First-principles data

We ran LDA on Si₃C₂Ge in Imm2 (-1.6% uniaxial strain along [100]) and found that its electronic DOS in a window of about ±0.2 eV centered on the Fermi energy is 0.132 states/eV per atom.

When AlScN₂ in R3m (on the lattice of GaAlN2) is calculated with rev-vdW-DF2, the calculated bandgap energy is 3.02 eV.

We ran WC on EuPd2Sn2 in P4/nmm and found that its net magnetic moment μ is 1.38 μB/atom.

We ran CHGNet 0.3.0 (machine-learned potential) on Nb₂O₅ in Pmmn (+1% uniaxial strain along [001]) and found that its strain-induced change in total energy is 0.325 meV atom⁻¹ and its σ_uniaxial (tensile > 0) is 0.724 GPa.

When Pb₂SeTe in R-3m (+2% biaxial strain in the (0001) plane) is calculated with PBEsol, the lattice parameter along the a axis is 4.524 Å, the unit-cell parameter c is 21.23 Å, the ρ_calc is 8.219 g/cm³, the mean distance to the closest neighbouring atom is 3.122 Å, the shortest Pb–neighbor distance in the first coordination shell is 3.088 Å and the longest Pb bond length in the first coordination shell is 3.225 Å.

When AlLaO₃ in Imma (at 2 GPa) is calculated with PBEsol, the lattice parameter along the a axis is 5.321 Å, the b-axis length is 7.514 Å, the unit-cell parameter c is 5.344 Å, the ρ_calc is 6.649 g/cm³, the mean distance to the closest neighbouring atom is 2.004 Å and the minimum nearest-neighbour distance for Al is 1.892 Å. Experiment gives AlLaO3 (rhombohedral perovskite, R-3c) at ambient pressure a density of 6.51 g/cm³.

We ran PBE on Nd2Pt3Ni4In16 in Cmmm and found that its E_f is -0.34 eV/atom.

We ran PBEsol on α-FeBiO₃ (-0.75% biaxial strain in the (0001) plane) and found that its average volume per atom is 12.0 Å3/atom. When unstrained FeBiO3 (R3c) is measured, the volume is 12.40 Å³/atom (10 K, diffraction).

We ran PBEsol on ZnCdEu₂ in P4/mmm (at 3 GPa) and found that its mean carrier speed at the Fermi energy is 2.066 10⁵ m/s and its highest spin moment of any atom is 6.548 μ_B.

We ran LDA on wurtzite AlN in P6₃mc (-1% uniaxial strain along [11-20]) and found that its average volume per atom is 10.2 Å3/atom. In the lab, unstrained AlN (P63mc) shows a volume of 10.43 Å³/atom (diffraction).

We ran LDA on InAgOS in P3m1 and found that its electronic DOS in a window of about ±0.2 eV centered on the Fermi energy is 0.418 states/eV per atom.

We ran LDA on NiLi₆Cl₈ in Fm-3m and found that its net magnetic moment μ is 0.13 μB/atom.

We ran optB88-vdW on HfSi₂N₄ in Cc (at 6 GPa) and found that its calculated bandgap energy is 2.03 eV.

When SnMgAs₂ in P3m1 is calculated with PET-OMAD-S (machine-learned potential), the Voigt–Reuss–Hill shear modulus is 16.56 GPa, the polycrystalline Young's modulus (Hill) is 44.21 GPa, the C11 is 73.28 GPa, the C12 is 44.55 GPa, the C13 is 25.10 GPa and the C33 is 68.73 GPa.

We ran PBEsol on Zr₂Pb₃Se₇ in I4/mmm (on the lattice of Pb3Zr2S7) and found that its calculated bandgap energy is 0.00 eV.

We ran SCAN on Ca2CuO3 in Immm (+3.6% shear strain between [001] and [100]) and found that its calculated bandgap energy is 0.00 eV. In experiments on unstrained Ca2CuO3 (Immm), the band gap is 1.7 eV (electron spectroscopy).

We ran PBE on ZrCu2Au in Fm-3m and found that its E_f is -0.29 eV/atom.

When bcc Nb is calculated with PBE, the average volume per atom is 18.2 Å3/atom. In experiments on it, the volume is 18.56 Å³/atom (diffraction).

When InAl₃N₄ in P-43m is calculated with HSE06, the calculated bandgap energy is 3.68 eV.

We ran PBE on TiZrSi₂ in Pmmn and found that its electronic DOS in a window of about ±0.2 eV centered on the Fermi energy is 0.431 states/eV per atom.

When TiPbLa₂O₆ in R-3 is calculated with MACE-MPA-0+D3(BJ) (machine-learned potential), the E_f is -3.02 eV/atom.

We ran WC on AlInSc₂O₆ in R3 (at 4 GPa) and found that its average volume per atom is 10.9 Å3/atom.

We ran PBEsol on zinc-blende AlP in F-43m and found that its average volume per atom is 20.5 Å3/atom.

When Re₃B in Cmcm is calculated with r2SCAN, the average volume per atom is 12.3 Å3/atom. Measurements on it find a volume of 12.21 Å³/atom (diffraction).